First-principles data

## LiFeSe<sub>2</sub> [#141]
DFT-PBEsol results
lattice constant a: 5.046 Å
lattice constant c: 10.61 Å
density: 5.428 g/cm³
mean distance to the nearest neighbour: 2.415 Å
shortest distance from Fe to another atom: 2.374 Å

## chalcopyrite CdGeAs<sub>2</sub>
DFT-r2SCAN results
lattice constant a: 5.984 Å
lattice constant c: 11.31 Å
density: 5.494 g/cm³
mean distance to the nearest neighbour: 2.498 Å
shortest distance from Cd to its first shell of neighbours: 2.649 Å
longest distance from Cd to its first shell of neighbours: 2.649 Å
lab value: a = 5.945, c = 11.215 Å (tetragonal chalcopyrite, high-resolution XRD), density = 5.6 g/cm³ (chalcopyrite, pycnometric)

## Bi<sub>6</sub>O<sub>8</sub>S [#148], under an applied pressure of 2.5 GPa
DFT-PBEsol results
lattice constant a: 6.642 Å
lattice constant c: 19.43 Å
density: 9.488 g/cm³
mean distance to the nearest neighbour: 2.227 Å
shortest distance from Bi to its first shell of neighbours: 2.153 Å
change in volume: -5.171 %

## Rb<sub>5</sub>CuBiSb [#160]
DFT-HSE06 results
lattice constant a: 6.275 Å
lattice constant c: 29.37 Å
density: 4.087 g/cm³
mean distance to the nearest neighbour: 3.303 Å

## Nb<sub>4</sub>Al [#69], uniaxial strain ∥ [001]: -0.75%
DFT-r2SCAN results
lattice constant a: 3.414 Å
lattice constant b: 4.446 Å
lattice constant c: 23.01 Å
density: 7.580 g/cm³
mean distance to the nearest neighbour: 2.789 Å
shortest distance from Nb to its first shell of neighbours: 2.780 Å

## Hg<sub>3</sub>Bi<sub>2</sub>S<sub>2</sub>Cl<sub>8</sub> [#12], under biaxial strain of +1.6% in the (100) plane
r2SCAN+D3(BJ) results
lattice constant a: 12.93 Å
lattice constant b: 7.545 Å
lattice constant c: 9.439 Å
density: 5.576 g/cm³
mean distance to the nearest neighbour: 2.594 Å
shortest distance from Hg to its first shell of neighbours: 2.398 Å
lab value: Hg3Bi2S2Cl8 (C2/m): a = 12.938, b = 7.383, c = 9.261 Å (on the paper's own axes); unstrained Hg3Bi2S2Cl8 (monoclinic): density = 5.744 g/cm³ (X-ray density)

## InF<sub>3</sub> [#167], under biaxial strain of -2% in the (0001) plane
DFT-r2SCAN results
remark: doubtful: the pseudopotential, basis or grid may have caused an error
lattice constant a: 5.141 Å
lattice constant c: 14.91 Å
density: 5.014 g/cm³
lab value: unstrained InF3 (VF3 type, R-3c): a = 5.419, c = 14.43 Å; unstrained InF3 (hexagonal, R-3c): density = 4.39 g/cm³ (298 K)

## Ti<sub>4</sub>CN<sub>3</sub> [#65], uniaxial strain ∥ [010]: +0.8%
DFT-r2SCAN results
lattice constant a: 6.019 Å
lattice constant b: 8.599 Å
lattice constant c: 3.006 Å
density: 5.239 g/cm³
mean distance to the nearest neighbour: 2.123 Å
shortest distance from Ti to its first shell of neighbours: 2.119 Å